First-principles data

## double perovskite Ba2MgUO6, +3% biaxial strain in the (111) plane
r2SCAN+SOC results
energy relative to the unstrained cell: 18.33 meV/atom
mean in-plane stress, positive in tension: 6.393 GPa

## rhombohedral Be2Cd3S4Te in R3m
r²SCAN results
volume: 22.7 Å³ per atom

## V3Rh2Pt in P4/mmm
r²SCAN results
elastic constant C33: 419.5 GPa
elastic constant C44: 136.4 GPa
Poisson's ratio (Hill average): 0.304
longitudinal speed of sound in a polycrystal: 6.037 km/s
transverse speed of sound in a polycrystal: 3.204 km/s
elastic Debye temperature: 446.6 K

## C18H14O2Se2 in P-1, -1.5% biaxial strain in the (001) plane
HSE06+D3 results
longest distance from C to its first shell of neighbours: 1.423 Å
strain normal to the (001) plane: 1.681 %

## V8Pt in I4/mmm
SevenNet-l3i5 (machine-learned potential) results
elastic constant C11: 223.6 GPa
elastic constant C12: 157.6 GPa
elastic constant C13: 153.1 GPa
elastic constant C33: 220.7 GPa
elastic constant C44: 41.81 GPa

## monoclinic InGa4P2N2Sb in Cm
PET-OMAD-S (machine-learned potential) results
volume: 18.3 Å³ per atom

## rhombohedral Sc4PdAu2Ga in R-3m
PBEsol results
energy of formation: -0.80 eV per atom

## tetragonal ordered In0.5Ga0.5Sb in P4/mmm
PBEsol results
density of states within about 0.2 eV of the Fermi level: 0.558 states/eV per atom
mean Fermi velocity: 8.979 10⁵ m/s

## tetragonal CaIr2Pb7 in I4/mmm
PET-OMat-S (machine-learned potential) results
energy of formation: -0.03 eV per atom

## orthorhombic RbKS in Pnma
SCAN results
calculated band gap: 2.88 eV

## rhombohedral HfZrTi2N4 in R3m
PET-OMat-S (machine-learned potential) results
lowest optical phonon at the zone centre (negative if imaginary): 108.9 cm⁻¹

## MgZr6Al in Amm2
PET-OMAD-S (machine-learned potential) results
energy of formation: -0.15 eV per atom

## cubic LiNbIrGa in F-43m
HSE06 results
calculated smallest direct gap: 1.761 eV
hole mass (harmonic mean over directions): 0.276 m_e

## trigonal Sn3SeTe2 in P-3m1, +1% uniaxial strain along [0001]
vdW-DF3-opt2 results
volume: 30.5 Å³ per atom

## NaFeP in P4/nmm, at 3 GPa
vdW-DF-cx results
calculated band gap: 0.00 eV

## tetragonal Hf2OCl5 in I4/mmm, +2% biaxial strain in the (001) plane, other dimensions held
HSE06 results
calculated band gap: 0.00 eV

## trigonal TiPt2S2Se4 in P-3m1, -2% biaxial strain in the (0001) plane
GFN1-xTB (tight binding) results
remark: doubtful: it relaxed to a cell whose proportions differ from the given one's by over 8%
volume: 17.7 Å³ per atom

## cubic ZrRuMnAl in F-43m
TM results
density of states within about 0.2 eV of the Fermi level: 1.101 states/eV per atom
mean Fermi velocity: 1.593 10⁵ m/s
spin polarisation near the Fermi level: -94.29 %
largest spin moment on one atom: 2.086 μB

## monoclinic YIrIn in C2/m
r²SCAN results
volume: 22.2 Å³ per atom

## orthorhombic nitrogen (N) in Cmcm, at 1.5 GPa
GW (G0W0 from HSE06) results
calculated smallest direct gap: 13.44 eV
expt.: N2 (Pa-3): optical gap = 8.5 eV (film, 6 K, VUV absorption)

## tetragonal LaLi2Au3 in P4/mmm
SevenNet-l3i5 (machine-learned potential) results
volume: 19.5 Å³ per atom

## trigonal VSn3Se8 in P-3m1
r2SCAN+rVV10 results
remark: doubtful: it includes the strain energy of another functional's geometry
energy of formation: -0.49 eV per atom

## triclinic C4Br4S3 in P-1
HSE06+D3(BJ) results
calculated band gap: 2.50 eV

## orthorhombic MgLa3S in Pmmm
r2SCAN+rVV10 results
calculated band gap: 0.00 eV